Sr2TiSnO6 in P4mm, +2.25% biaxial strain in the (001) plane | TPSS | average electron effective mass: 2.84 m_0
ordered Si0.25Ge0.75C in P-43m | GW (G0W0 from PBE) | calculated VBM–CBM gap: 2.4 eV
Cd4S3Se in P3m1 | PET-OMAD-S (machine-learned potential) | cell volume per atom: 26 Å³ per atom
Mg3Al2O6 in R3m, +1.6% biaxial strain in the (0001) plane, other dimensions held | GGA-PBEsol | average nearest-neighbor distance: 1.939 angstrom | distance from oxygen to the closest atom in its first coordination shell: 1.847 angstrom | maximum first-shell O–neighbour separation r_max: 2.061 angstrom
SnSi3 in P-4m2, -1% biaxial strain in the (110) plane | HSE | calculated VBM–CBM gap: 0.7 eV
Zn3SSeTe in P3m1 | RPBE | calculated direct gap Eg,dir: 0.412 eV
ordered Zr0.25Hf0.75Si in Pm | WC | calculated VBM–CBM gap: 0.0 eV
Sr2LaRuO6 in R-3 | MACE-MPA-0 (machine-learned potential) | cell volume per atom: 15 Å³ per atom
PtPdNi2Si4 in Pm, (010)-plane biaxial strain: +2%, cell clamped out of plane | LDA | average nearest-neighbor distance: 2.335 angstrom | distance from palladium to the closest atom in its first coordination shell: 2.435 angstrom | maximum first-shell Pd–neighbour separation r_max: 2.890 angstrom
ordered Cd0.25Hg0.75Se in P-43m, -1% (001) biaxial strain | Stillinger-Weber (force field) | E(ε) − E(0): 1.249 meV/atom | ⟨σ∥⟩ (tension positive): -0.719 GPa
LiF2H in R-3m | HSE | calculated direct gap Eg,dir: 10.34 eV
BiSbSTe2 in R3m, +1% (0001) biaxial strain | PBE+D3(BJ) | out-of-plane strain normal to (0001): -1.136 %
hexagonal barium zirconium selenide in P63/mmc, under 3 GPa pressure | GGA-PBE (remark: without LO-TO splitting) | highest-frequency Γ mode without LO–TO splitting: 294 cm^-1
RuSi (ruthenium monosilicide) in P63/mmc | PET-OMAD-S (machine-learned potential) | formation enthalpy: 0.0 eV per atom [expt.: RuSi (phase not stated): formation enthalpy -84.5 kJ/mol (298 K)]
cubic caesium cadmium chloride in Pm-3m, +3% (001) biaxial strain | GGA-PBEsol | crystallographic density Dx: 3.967 g/cm^3 | average nearest-neighbor distance: 2.837 angstrom | distance from chlorine to the closest atom in its first coordination shell: 2.557 angstrom | maximum first-shell Cl–neighbour separation r_max: 2.683 angstrom | out-of-plane strain normal to (001): -1.821 % [expt.: unstrained CsCdCl3 (P63/mmc): density 3.96 g/cm³ (single crystal, measured density)]
BaZrO3 in P4mm, on the lattice of PbZrO3 | GW (G0W0 from PBE) | calculated VBM–CBM gap: 4.6 eV [expt.: unstrained BaZrO3 (Pm-3m): band gap 4.97 eV (powder, 295 K, diffuse reflectance)]
Ti2PdNiSi4 in Pm, +6.75% shear strain between [010] and [001] | rSCAN | calculated VBM–CBM gap: 0.0 eV
GaAlAsSb in R3m | GGA-PBE (remark: without LO-TO splitting) | highest-frequency Γ mode without LO–TO splitting: 311 cm^-1
LaAgSTe in P21/c | WC | average electron effective mass: 0.36 m_0
WSeTe in P63mc, -1.5% (0001) biaxial strain | PET-OMat-S+D3(BJ) (machine-learned potential) | cell volume per atom: 22 Å³ per atom
MoS2, sheet, -1.2% biaxial strain in its plane | LDA | calculated direct gap Eg,dir: 2.035 eV
Ga2Al2GeO8 in Cm, -2% uniaxial deformation along [001] | GGA-PBEsol | maximum first-shell O–neighbour separation r_max: 2.054 angstrom | mean transverse strain ε_trans: 0.698 %
NbWMo2S8 in Pmm2, +1.5% shear deformation between [100] and [001] | r2SCAN+D3(BJ) | N(E) within ~0.4 eV of EF: 0.269 states/eV per atom | E(ε) − E(0): 1.032 meV/atom | shear stress component: 1.231 GPa
B3AlN2P2 in P3m1 | MACE-MPA-0 (machine-learned potential) | second-order elastic constant C44: 85.15 GPa | Poisson's ratio νH in the Hill approximation: 0.293 | theoretical Vickers hardness (Hv, empirical model): 12.74 GPa | longitudinal sound velocity vl (polycrystalline): 9.591 km/s | transverse elastic wave velocity in the polycrystal: 5.192 km/s | Debye temperature from elastic wave velocities: 803.2 K
ordered Ga0.5Al0.5P in P3m1 | PET-OMat-S (machine-learned potential) | cell volume per atom: 21 Å³ per atom
ordered GeS0.5Se0.5, 2D form, biaxial in-plane strain ε = +4.8% | WC | lowest Γ-point phonon frequency excluding acoustic modes (imaginary reported as negative): 70.25 cm^-1
TaNbO5 in Pm, -1.5% uniaxial strain along [100] | GGA-PBE | unit cell dimension a: 3.808 angstrom | unit-cell edge length b: 3.885 angstrom | c-axis length: 6.886 angstrom | crystallographic density Dx: 5.987 g/cm^3 | average nearest-neighbor distance: 1.933 angstrom | distance from oxygen to the closest atom in its first coordination shell: 1.878 angstrom
WSSe in Cm | PBE+D3(BJ) | unit cell dimension a: 25.62 angstrom | unit-cell edge length b: 3.216 angstrom | c-axis length: 5.565 angstrom | crystallographic density Dx: 8.748 g/cm^3 | average nearest-neighbor distance: 2.449 angstrom | lattice angle β of the conventional cell: 102.4 °
InGaAlP3 in P3m1 | GFN1-xTB (tight binding) | lowest Γ-point phonon frequency excluding acoustic modes (imaginary reported as negative): 49.98 cm^-1
WMo3Se3Te5 in Pm, +3% (001) biaxial strain | PBE+D3(BJ) | N(E) within ~0.4 eV of EF: 0.357 states/eV per atom | E(ε) − E(0): 20.40 meV/atom | ⟨σ∥⟩ (tension positive): 4.692 GPa
TaO2F in P42/mmc, at 4.5 GPa | HSE06@PBE | calculated VBM–CBM gap: 3.9 eV [expt.: TaO2F (Pm-3m) at ambient pressure: optical gap 4.1 eV (powder, diffuse reflectance)]
PdSe (palladium monoselenide) in P42/m, -3.6% strain along the [110] axis, no transverse cell relaxation | r²SCAN | calculated VBM–CBM gap: 0.0 eV [expt.: unstrained PdSe (P42/m): band gap 0.2 eV (thermal gap)]